Crystal & Space group & measured & Theory & Remark & Enthalpy of formation [eV atom⁻¹] \\
\hline
Fe1 Ni3 Pd1 Pt3 & P$\bar{4}$m2 & - & MACE-MPA-0 (machine-learned potential) & - & -0.12 \\
Al1 Co1 Ni1 Ti1 & P4mm & - & rSCAN & doubtful: it includes the strain energy of another functional's geometry & -0.53 \\
Al2 Cu1 Ir1 Pt2 & P$\bar{4}$m2 & - & PBE & doubtful: it includes the strain energy of another functional's geometry & -0.26 \\
Cd1 Cl3 K1 & Pm$\bar{3}$m & Cd1 Cl3 K1 (Pnma): formation enthalpy -1.751 eV/atom (298 K, quoted from Glushko's handbook) & PBEsol & - & -1.44 \\
AlB2-type HfB2 & P6/mmm & formation enthalpy -329 kJ/mol (298 K) & r2SCAN & - & -1.08 \\
tetragonal BiOI & - & - & PBE & doubtful: it includes the strain energy of another functional's geometry & -1.01 \\
Ni2MgSn & Fm-3m & - & SevenNet-l3i5 (machine-learned potential) & - & -0.29 \\
CdSnSi2O7 & C2 & - & RPBE & doubtful: it includes the strain energy of another functional's geometry & -2.06 \\
Al2 As2 In1 P1 & Imm2 & - & PBE+D4 & doubtful: it includes the strain energy of another functional's geometry & -0.36 \\
SnSi5 & P3m1 & - & PBEsol & - & 0.10 \\
Al2 As1 Sr1 Zn1 & P3m1 & - & MACE-MPA-0 (machine-learned potential) & - & -0.30 \\
Cd2 Se1 Sn1 Te2 & P$\bar{3}$m1 & - & PBEsol & - & -0.33 \\
Pt3 Se8 Sn1 & C2/m & - & rev-vdW-DF2 & doubtful: it includes the strain energy of another functional's geometry & -0.34 \\
F4 Na1 Ni1 Tl1 & I4mm & - & PBEsol & - & -1.94 \\
Cr4 Fe1 Mn1 O8 & Imm2 & - & PBE+U & - & -2.25 \\
Sr2VMnO6 & P4/mmm & - & PBEsol & - & -2.66 \\